First-principles data

SnPt3S4Se4 (P2/m), Cl substituting for S (site 2 of 2), 12.5% Cl by rVV10 → cell parameter a 6.549 Å, unit-cell parameter b 3.736 Å, c-axis lattice parameter 10.80 Å, average of the 3 shortest interatomic distances from the doping site 2.659 Å, ΔV_atom/V_atom 1.366 %
ordered W0.5Mo0.5Se1.75Te0.25 (#156) by PBE+D3(BJ) → cell parameter a 3.304 Å, c-axis lattice parameter 25.77 Å
TiPN3 (#38), C-for-N substitution (CN) (next to 1 P), 1 of 18 replaced by DFT (PBE) → cell parameter a 2.842 Å, unit-cell parameter b 5.352 Å, c-axis lattice parameter 8.645 Å, mean distance between the dopant and the closest atom 1.709 Å, ΔV_atom/V_atom 1.120 %
ordered Ta0.5Nb0.5Co3 (#225), Zr-for-Ta substitution (ZrTa), 1 of 4 replaced by DFT (r2SCAN) → cell parameter a 7.222 Å, average of the 12 shortest interatomic distances from the doping site 2.589 Å, ΔV_atom/V_atom 0.793 %
body-centered cubic molybdenum, vanadium on a lattice site, 1 of 32 replaced by DFT (r2SCAN) → cell parameter a 3.150 Å, average of the 8 shortest interatomic distances from the doping site 2.715 Å, ΔV_atom/V_atom -0.467 %
ordered AlP0.4As0.4Sb0.2 (#44), Si-for-P substitution (SiP) (site 1 of 2), 1 of 6 replaced by DFT (r2SCAN) → cell parameter a 4.001 Å, unit-cell parameter b 4.010 Å, c-axis lattice parameter 28.98 Å, average of the 4 shortest interatomic distances from the doping site 2.418 Å, ΔV_atom/V_atom 0.771 %
Lu2FeAl3 (#166) by DFT (PBE) → cell parameter a 5.442 Å, c-axis lattice parameter 12.88 Å
marcasite-type nickel diarsenide by DFT (PBEsol) → cell parameter a 4.729 Å, unit-cell parameter b 5.754 Å, c-axis lattice parameter 3.526 Å, crystal density 7.219 g/cc, mean nearest-neighbor separation 2.329 Å, shortest interatomic contact 2.329 Å [lab value: a = 4.758, b = 5.795, c = 3.544 Å (on the paper's own axes), density = 7.1 g/cm³ (rammelsbergite, specific gravity of natural mineral, ±0.1)]
Suzuki-type Li6MgCl8 by DFT (PBEsol) → cell parameter a 10.19 Å
beta-Nb2N (P-31m), Bi substituting for Nb, 1 in 18 by DFT (PBEsol) → cell parameter a 5.321 Å, c-axis lattice parameter 4.959 Å, average of the 3 shortest interatomic distances from the doping site 2.449 Å, ΔV_atom/V_atom 2.342 %
Cs2PdBr4 (cesium tetrabromopalladate(II)) (#123) by DFT (PBEsol) → cell parameter a 7.680 Å, c-axis lattice parameter 4.839 Å
ordered InP0.5As0.5 (#160) by DFT (PBE) → cell parameter a 4.296 Å, c-axis lattice parameter 42.08 Å
TaSiC2 (#156) by DFT (PBEsol) → cell parameter a 3.199 Å, c-axis lattice parameter 16.45 Å
Sb2Te3 (antimony telluride) (#166), Mg-for-Sb substitution (MgSb), 1 of 14 replaced by PBE+D3(BJ) → cell parameter a 4.246 Å, c-axis lattice parameter 29.92 Å, average of the 6 shortest interatomic distances from the doping site 2.970 Å, ΔV_atom/V_atom -0.928 %
Mg3P2 (magnesium phosphide) (#164) by DFT (PBEsol) → cell parameter a 4.136 Å, c-axis lattice parameter 6.482 Å, crystal density 2.332 g/cc, mean nearest-neighbor separation 2.579 Å, shortest interatomic contact 2.518 Å [lab value: Mg3P2 (anti-Mn2O3 type, Ia-3): density = 2.06 g/cm³ (298 K)]
ordered W0.75Mo0.25S1.25Se0.75 (#6) by rev-vdW-DF2 → cell parameter a 5.566 Å, unit-cell parameter b 3.219 Å, c-axis lattice parameter 12.74 Å, crystal density 7.598 g/cc, mean nearest-neighbor separation 2.445 Å, lattice parameter β (conventional cell) 90.46 °